| compound | symmetry | theory | result | experiment |
|---|---|---|---|---|
| Cs2SbBrCl4 | I4mm | a fit to the RPA's screening (on r2SCAN's bands) | range-separation parameter 1.20 Å⁻¹ | - |
| cubic calcium scandate | Fd-3m | r2SCAN+U | calculated density 3.46 g/cc | CaSc2O4 (Pnma): density 3.89 g/cm³ |
| Ba2YAlSe5 | Cmc21 | r2SCAN+rVV10 | calculated density 4.98 g/cc; atomisation energy per atom 4.92 eV atom⁻¹ | - |
| KHBPO5 | Cc | DFT-HSE06 | calculated band gap 7.9 eV | - |
| monoclinic B$_{2}$NaO$_{6}$Os | P2$_{1}$ | DFT-r2SCAN | net spin moment 0.0 μ_B/atom | - |
| PO2 | C2 | DFT-PBE | net spin moment 0.0 μ_B/atom | - |
| monoclinic B$_{2}$KO$_{6}$Ta | Cc | DFT-HSE06 | net spin moment 0.0 μ_B/atom | - |
| orthorhombic Co$_{2}$O$_{3}$Sr | Cmc2$_{1}$ | r2SCAN+U | calculated density 4.92 g/cc | - |
| BaHS(OH) | Pnma | r2SCAN+rVV10 | cell volume per atom 16 Å^3/atom | - |
| I-copper tungsten sulfide | - | HSE06, on the structure from HSEsol, of the electrons alone, at long wavelengths | index of refraction calculated with HSE06 2.298; HSE06 birefringence 0.410 | - |
| orthorhombic tricobalt tetroxide | Imma | DFT-r2SCAN | calculated density 6.13 g/cc; E$_{hull}$ (compound itself excluded from the hull) 84 meV per atom; atomisation energy per atom 4.93 eV atom⁻¹ | Co3O4 (Fd-3m): cohesive energy 3162 kJ/mol (standard enthalpy of atomisation at 298 K); Co3O4 (spinel, Fd-3m): density 6.07 g/cm³ |
| cubic Pb2ScNbO6 | Fm-3m | r2SCANh | calculated direct band gap 3.70 eV; calculated density 8.07 g/cc; E$_{hull}$ (compound itself excluded from the hull) 49 meV per atom | Pb2ScNbO6 (alloy, Pm-3m): band gap 3.2 eV (optical absorption edge) |
| triclinic Fe$_{5}$Li$_{4}$MoO$_{10}$ | P-1 | r2SCAN+U | cell volume per atom 9 Å^3/atom | - |
| tetragonal HgIn$_{2}$Te$_{4}$ | I-42m | r2SCAN+rVV10 | formation energy per atom -0.4 eV atom⁻¹ | - |
| NaMn2HO2 | Imm2 | DFT-r2SCAN | cell volume per atom 13 Å^3/atom | - |
| cubic potassium hexabromoosmate | Fm-3m | DFT-PBE | net spin moment 0.2 μ_B/atom | - |
| Zn4FeO5 | Aem2 | r2SCAN+U | net spin moment 0.0 μ_B/atom | - |
| tetragonal O$_{6}$SbSnTl | P-42$_{1}$m | r2SCAN+rVV10 | modulus of rigidity 70 GPa; Young's modulus E 187 GPa | - |
| hexagonal MgNaSb | P6$_{3}$mc | DFT-r2SCAN | net spin moment 0.0 μ_B/atom | - |
| trigonal C$_{3}$Ta$_{2}$Y | P-3m1 | the learned potential PET-MAD, at its own relaxed structure and not DFT's | volume after relaxation with a machine learning potential 12.45 Å^3/atom; MLFF-predicted E$_{form}$ after MLFF relaxation -0.626 eV atom⁻¹; MLIP energy above competing phases (MLIP-relaxed structures) 4 meV per atom | - |
| monoclinic MnO$_{4}$ScTi | C2/c | r2SCAN+U | energy gain of the FM state over the most stable alternative spin configuration -18 meV per magnetic atom | - |
| Al2TaO5F | C2/m | DFT-HSE06 | calculated band gap 5.7 eV | - |
| tetragonal O$_{4}$ThTi | I4$_{1}$/amd | DFT-HSE06 | calculated band gap 5.5 eV | - |
| Zn₄AlP | F4̄3m, No. 216 | DFT (LDA) | calculated density 1.72 g/cc | - |